Computed values

At the PBE+D3(BJ) level, SnMoS2Se2 [P3m1, no. 156] (biaxially strained by +1.6% in the (0001) plane) shows a cell length a of 3.486 Å, a unit-cell edge length c of 12.01 Å, a mass density of 5.738 g/cm^3, an average nearest-neighbor distance of 2.566 Å, a shortest center-to-vertex distance in the S coordination polyhedron of 2.476 Å and a distance from sulfur to the furthest atom in its first coordination sphere of 2.585 Å.
At the DFT (PBE) level, Cd3Sn2Se2Te3 [I4mm] (at 2 GPa) shows a cell volume per atom of 27 Å³/atom.
According to DFT (PBEsol), NaLaHf2O6 [Pmm2, no. 25] has a conduction-band effective mass of 0.72 m_e.
According to r2SCAN meta-GGA, La3Ni5SiO14 [P3, no. 143] has a largest single-site spin moment (m_max) of 1.700 Bohr magnetons.
At the DFT (PBEsol) level, MoSTe [F-43m] shows a cell volume per atom of 22 Å³/atom.
According to DFT (PBE), ScAlSi2O7 [C2] (remark: doubtful) has a directionally averaged hole effective mass (harmonic mean) of 2.721 m_e.
At the HSE06@PBE level, InGa2P3 [C2221, no. 20] shows a computed energy gap of 2.1 eV.
According to CHGNet 0.3.0 (machine-learned potential), Ta3Ti2WN6 [P3, no. 143] (biaxially strained by +2.4% in the (0001) plane) has a cell volume per atom of 11 Å³/atom.
At the revPBE+D3(BJ) level, Na3As-type trilithium phosphide (+3% biaxial strain in (0001), no Poisson relaxation) shows a strain energy of 10.34 meV atom⁻¹ and a half-trace of the in-plane stress tensor (compression negative) of 3.992 GPa.
At the DFT (PBEsol) level, RuPt [P4/mmm, no. 123] (biaxially strained by -1.6% in the (001) plane) (remark: doubtful) shows a strain energy of 11.26 meV atom⁻¹.
According to r2SCAN meta-GGA, SnSi5Ge6 [Pm, no. 6] (-0.8% uniaxial strain parallel to [100]) has a conduction-band effective mass of 0.27 m_e.
At the DFT (PBE) level, WSiC2 [P63mc, no. 186] shows a cell length a of 3.109 Å, a unit-cell edge length c of 11.26 Å, a mass density of 8.308 g/cm^3, an average nearest-neighbor distance of 1.941 Å, a shortest center-to-vertex distance in the W coordination polyhedron of 2.035 Å and a distance from tungsten to the furthest atom in its first coordination sphere of 2.138 Å.
According to SevenNet-0 (machine-learned potential), YFO [R3c, no. 161] has a cell volume per atom of 12 Å³/atom. In experiments on YFeO3 (Pnma), the volume is 11.19 Å³/atom (diffraction).
At the DFT (PBE) level, HfSi2N4 [I-42d] shows a mass density of 6.486 g/cm^3, an average nearest-neighbor distance of 1.797 Å, a cell length a of 7.127 Å, a unit-cell edge length c of 5.861 Å and an average nearest-neighbor distance at the 4-coordinate Hf site of 2.121 Å.
According to DFT-LDA, TiAl [Pmmm] (P4/mmm order) (remark: doubtful: it includes the strain energy of another functional's geometry) has an energy relative to the Pmmm ordering of -226.6 meV atom⁻¹.
According to DFT (PBEsol), NbSiC2 [P3m1] has a cell volume per atom of 12 Å³/atom.
At the DFT-LDA level, V2Al5 [P4/mbm, no. 127] (+1% strain along the [100] axis, no transverse cell relaxation) shows a near-Fermi-level density of states (DOS, window half-width ≈ 0.4 eV) of 0.615 states/eV per atom.
According to DFT (PBEsol), Cs2MgH2F2 [I4/mmm, no. 139] (-1.5% uniaxial strain parallel to [001]) has a cell volume per atom of 18 Å³/atom.
According to DFT (PBEsol), a sheet of Hf2ZrS3Se3 (+1% uniaxial strain along a shortest lattice vector) has a directionally averaged hole effective mass (harmonic mean) of 0.194 m_e, a strain energy of 0.834 meV atom⁻¹ and a σ2D (uniaxial, tensile positive) of 0.728 N/m.
According to HSE06@PBE, GaAlSb2 [Cm] (+3.6% uniaxial strain along [100], other dimensions held) has a computed energy gap of 1.0 eV.
At the DFT (PBE) level, D019 Fe3Sn [P63/mmc] (+0.5% biaxial strain in the (0001) plane) shows a near-Fermi-level density of states (DOS, window half-width ≈ 0.2 eV) of 0.618 states/eV per atom, a spin polarization near the Fermi level of -3.07 %, a largest single-site spin moment (m_max) of 2.359 Bohr magnetons, a strain energy of 0.318 meV atom⁻¹ and a half-trace of the in-plane stress tensor (compression negative) of 0.852 GPa. Experimentally, unstrained Fe3Sn (P63/mmc) has an ordered moment of 2.27 μB (single crystal, for Fe, 2 K, SQUID saturation magnetisation per Fe).
According to DFT-LDA, Li2SeO3 [Cc, no. 9] (remark: without LO-TO splitting) has a highest optical phonon frequency at Γ of 792 cm⁻¹.
At the HSEsol level, MgAl2ZrO6 [R32] shows a computed minimum direct energy gap of 5.327 eV.
According to HSE06@PBE, ordered Ge0.5Si0.5O2 [P21, no. 4] (6 GPa) has a computed energy gap of 6.1 eV.